DFT results

Calculations on BeSe3Zn2 (P3m1) (at a pressure of 1 GPa) with DFT (PBEsol) yield a lowest optical phonon frequency at Γ (imaginary shown as negative) of 46.43 cm⁻¹, a direction-averaged optical dielectric constant of 6.873, a directionally averaged long-wavelength refractive index of 2.622 and a double refraction (ne − no) of 0.020. Experiment gives BeSe3Zn2 (alloy, F-43m) at ambient pressure a refractive index of 2.4187 (ellipsometry in the visible).
Calculations on B2SbSc4Te (P-6m2) with DFT-LDA yield a near-Fermi-level density of states (DOS, window half-width ≈ 0.2 eV) of 0.789 states/eV per atom.
Calculations on stibnite S3Sb2 (under biaxial strain of +1.5% in the (001) plane) with HSE06+D3(BJ) yield a calculated bandgap energy of 1.81 eV. In the lab, unstrained S3Sb2 (Pnma) shows a band gap of 1.78 eV (direct).
With MACE-MPA-0 (machine-learned potential), we obtain for B5N2P2As (I-4m2) (-1% uniaxial strain along [001]) a mean atomic volume of 9.7 A^3/atom.